First-principles data

At the PBEsol level, tetragonal Ni$_4$Si (space group No. 87) shows a density of states within about 0.4 eV of the Fermi level of 1.155 states/eV per atom. At the PBEsol level, Ti6TaNb (space group Pmm2) (1 + 1 superlattice) shows an energy of formation of 0.07 eV/atom. According to HSE12, a sheet of Po2Bi2S (two layers, turned 180°, Po over Po) has a calculated smallest direct gap of 1.256 eV. At the HSE06 level, antiperovskite TlTi$_3$N shows a calculated band gap of 0.00 eV. At the r2SCAN level, HfAuGa (space group F-43m) shows a mean electron mass of 0.42 m_e. At the HISS level, tetragonal Co$_2$RuFeSc$_8$ (space group No. 89) (1 + 1 superlattice) shows a calculated band gap of 0.00 eV. According to SevenNet-0 (machine-learned potential), B2 CuPd (space group No. 221) has an energy of formation of -0.13 eV/atom. Experiment gives CuPd (Pm-3m) a formation enthalpy of -25.3 kJ/mol. According to GFN1-xTB (tight binding), cubic TiSe$_2$ (space group No. 227) has a volume of 20.8 Å³/atom. In experiments on TiSe2 (P-3m1), the volume is 21.60 Å³/atom (diffraction).